trigonal barium tantalum oxide BaTa2O6 [P-31m], +1.6% biaxial strain in the (0001) plane, other dimensions held | GGA-PBEsol | theoretical smallest direct gap 4.134 eV; vs expt.: unstrained BaTa2O6 (tetragonal, P4/mbm): band gap = 3.8 eV
tetragonal intermetallic V2MoAu [P4/mmm], on the lattice of Ti2MoAu | GGA-PBEsol (remark: without LO-TO splitting) | highest zone-center phonon 250 cm⁻¹
cubic HfCa6Se2S6 [Fm-3m] | r²SCAN | lowest optical phonon at the zone centre (negative if imaginary) 85.24 cm⁻¹
cubic intermetallic RuCoAl2 [Fm-3m] | GGA-PBEsol | volume 12 Å³ per atom
cubic intermetallic MgPdAgIn [F-43m] | MACE-MPA-0 (machine-learned potential) | bulk modulus 84 GPa
hexagonal lanthanum indium oxide LaInO3 [P6_3/mmc], -3% uniaxial strain along [11-20], other dimensions held | GGA-PBEsol | energy relative to the unstrained cell 9.570 meV/atom | uniaxial stress, positive in tension -6.751 GPa
orthorhombic Sr2SiO4 [Fddd] | GGA-PBEsol | bulk modulus 91 GPa
monoclinic KCsP2O4 [C2] | GGA-PBEsol | electron effective mass 1.17 electron masses
Mg3Hg2Te5 [R3m] | HSE | lowest optical phonon at the zone centre (negative if imaginary) 17.88 cm⁻¹
NaRa2O6Br [Fm-3m], -1% biaxial strain in the (001) plane | GGA-PBEsol | energy relative to the unstrained cell 1.389 meV/atom | mean in-plane stress, positive in tension -1.583 GPa
wolframite WNiO4 | r²SCAN (remark: not the ground state) | lattice constant a 4.583 Å | lattice constant b 5.661 Å | lattice constant c 4.903 Å | density 8.003 g/cm³ | mean distance to the nearest neighbour 1.874 Å | β of the conventional cell 90.16 °; vs expt.: a = 4.6, b = 5.666, c = 4.912 Å (powder X-ray diffraction, on the paper's own axes)
orthorhombic B3N2P [Imm2], +2.4% biaxial strain in the (100) plane | r2SCANh | theoretical band gap 1.2 eV